Simulation summary

In the lab, unstrained Ni2CuSn (Fm-3m) shows a volume of 13.05 Å³/atom (diffraction). According to HSE06, Heusler Ni₂CuSn (-2% biaxial strain in the (111) plane) has an average volume per atom of 12.7 Å3/atom.
According to r²SCAN, MgCd₃O₄ (P-4m2, #115) has an average volume per atom of 15.2 Å3/atom.
At the PET-OMat-S (machine-learned potential) level, Ge6Se5Te (C2/m) (at 2 GPa) shows an average volume per atom of 22.8 Å3/atom.
According to r²SCAN, TaWCo₃Cu (R3m, #160) has an average volume per atom of 12.8 Å3/atom.
At the SevenNet-0 (machine-learned potential) level, Ba₂Bi₂O₇ (C2/m, #12) shows an average volume per atom of 22.6 Å3/atom.
According to r²SCAN, In3AlP2As2 (P3m1) has an average volume per atom of 25.7 Å3/atom.
At the vdW-DF3-opt1 level, Nb₂Cr₃N₅ (P-6m2, #187) shows an average volume per atom of 9.1 Å3/atom.
At the PET-MAD-S 1.6 (machine-learned potential) level, ilmenite cadmium metastannate (R-3, #148) (+2.4% uniaxial strain along [1-100]) shows an average volume per atom of 13.1 Å3/atom.
According to r²SCAN, Mn₆PdPt₃Ni₄ (P1, #1) (remark: not the ground state) has an average volume per atom of 13.8 Å3/atom.
At the rev-vdW-DF2 level, Ti3PtS8 (R-3m) (+3% biaxial strain in the (0001) plane) shows an average volume per atom of 20.2 Å3/atom.
According to SOGGA, CoNiPd₂ (P-6m2, #187) has an average volume per atom of 12.6 Å3/atom.
At the PBEsol level, Mg3Pd4Sn2 (P-3m1) shows an average volume per atom of 16.8 Å3/atom.
At the BEEF-vdW level, Ta₆V₂Pd (Immm, #71) (+1.5% uniaxial strain along [010]) shows an average volume per atom of 17.1 Å3/atom.
As measured, SrSiO3 (C2/c) has a volume of 14.87 Å³/atom (293 K, diffraction). At the r²SCAN level, alpha-strontium metasilicate shows an average volume per atom of 15.0 Å3/atom.
According to MACE-MPA-0+D3(BJ) (machine-learned potential), AlGaN₂ (P3m1, #156) (+1.2% uniaxial strain along [11-20]) has an average volume per atom of 11.0 Å3/atom.
At the PBEsol level, Pd4In3Sn2Sb (P3m1) shows an average volume per atom of 20.9 Å3/atom.
Experimentally, C13H16Ru (P-1) at ambient pressure has a volume of 8.54 Å³/atom (100 K, diffraction). According to HSE06+D3(BJ), C13H16Ru (P-1) (at 2 GPa) has an average volume per atom of 7.5 Å3/atom.
According to PBEsol, RbKOsO₂F₄ (Cm, #8) (at 16 GPa) has an average volume per atom of 12.1 Å3/atom.
As measured, unstrained Ti3Cu4 (I4/mmm) has a volume of 13.86 Å³/atom (diffraction). At the PBEsol level, Ti3Cu4 (I4/mmm) (-0.8% uniaxial strain along [001]) shows an average volume per atom of 13.4 Å3/atom.
According to PBEsol, CaGeH6 (R-3) has an average volume per atom of 9.5 Å3/atom.
According to TM, Cr₇Sn (Pm-3, #200) has an average volume per atom of 12.5 Å3/atom.
At the r2SCAN+D3(BJ) level, C₇H₈O₂Te (P-1, #2) (+1.5% uniaxial strain along [010]) shows an average volume per atom of 10.7 Å3/atom.
As measured, Ba2CaCu2Tl2O8 (I4/mmm) at ambient pressure has a volume of 14.52 Å³/atom (diffraction). According to r²SCAN, Ba₂CaCu₂Tl₂O₈ (I4/mmm, #139) (at 16 GPa) has an average volume per atom of 13.1 Å3/atom.
In the lab, unstrained Ag3In (Pm-3m) shows a volume of 17.79 Å³/atom (diffraction). According to r²SCAN, alpha′-Ag₃In (Pm-3m, #221) (+2.4% uniaxial strain along [111]) has an average volume per atom of 18.6 Å3/atom.